First-principles data

* Cd2Mg2Se5Zn [Cm, No. 8]: HSE calculated Eg (direct) 2.425 eV
* AgBiCsRb [P2_1/m, No. 11]: rev-vdW-DF2 calculated Eg (direct) 0.705 eV
* elemental fluorine [R-3m, No. 166], at 4 GPa: HSE06+D3 (remark: doubtful: two programs disagree under rVV10) calculated Eg (direct) 5.565 eV, hole eff. mass (directional harmonic avg.) 3.360 m0
* BiBr4Te2 [P-1, No. 2]: HSE06+D3 calculated Eg (direct) 1.687 eV
* oxalonitrile [Pbca, No. 61], at 2 GPa: rev-vdW-DF2 calculated Eg (direct) 3.966 eV
* GaNaSe2 [Ibam, No. 72], on the lattice of AgGaSe2: r2SCAN+D3(BJ) calculated Eg (direct) 2.529 eV
* PbCd4S5 [R3m]: TPSS calculated Eg (direct) 1.491 eV
* C20H10N2 [P-1, No. 2], at 6 GPa: GW (G0W0@HSE06) calculated Eg (direct) 1.883 eV
* Ga2TeS [R3m], -2% uniaxial strain along [1-100]: HSE06+D3 calculated Eg (direct) 1.317 eV, E(ε) − E(0) 2.823 meV per atom, longitudinal stress in uniaxial tension (+) or compression (−) -1.648 GPa
* Sc2Al3BN6 [R3], +2% biaxial strain in the (0001) plane: HSE calculated Eg (direct) 4.564 eV, hole eff. mass (directional harmonic avg.) 1.035 m0
* sodium lanthanum titanate [P4/mmm, No. 123], +1% biaxial strain in the (100) plane: r²SCAN calculated Eg (direct) 2.609 eV
* Al3As8Ga5 [Cm, No. 8], at 2 GPa: PBE0@PBE calculated Eg (direct) 2.357 eV
* 1T-stannic selenide [P-3m1, No. 164]: HSE06+D3 calculated Eg (direct) 1.915 eV, hole eff. mass (directional harmonic avg.) 0.419 m0 [experiment: smallest direct gap 1.62 eV (CdI2 type, single crystal, 300 K, forbidden direct transitions, optical absorption edge)]
* MgO2Sn [P2_1/m, No. 11]: HSE06@PBE calculated Eg (direct) 3.219 eV
* AlAsGaP [Pmm2, No. 25]: HSE calculated Eg (direct) 2.154 eV, optical transition energy (median) 5.145 eV
* As3Be4Cs [P4/mmm, No. 123], +3% uniaxial strain along [001]: B3PW91 calculated Eg (direct) 1.852 eV
* Be4FeSn [F-43m, No. 216]: HSE calculated Eg (direct) 0.730 eV
* O8P2Zn3 [Cmce, No. 64]: GGA-PBEsol calculated Eg (direct) 3.176 eV
* corrosive sublimate [Pnma, No. 62]: r2SCAN+D4 calculated Eg (direct) 3.357 eV [experiment: band gap 4.4 eV]
* AlAsInP [P3m1, No. 156]: r²SCAN calculated Eg (direct) 1.703 eV
* C18H10Cl2O2S2 [P-1, No. 2], +1.5% uniaxial strain along [100], other dimensions held: DD-PBE0 calculated Eg (direct) 2.985 eV [experiment: unstrained C18H10Cl2O2S2 (P-1): optical gap 2.08 eV (295 K, optical spectroscopy)]
* AuBi3O6 [P2/m]: HSE calculated Eg (direct) 2.375 eV
* CuF2LiPb2S2 [P-4m2, No. 115]: HSE calculated Eg (direct) 1.962 eV, hole eff. mass (directional harmonic avg.) 1.399 m0
* vanadium(IV) sulfide [Pa-3, No. 205], spins up-up-down-down: PBEsol+U+SOC calculated Eg (direct) 1.066 eV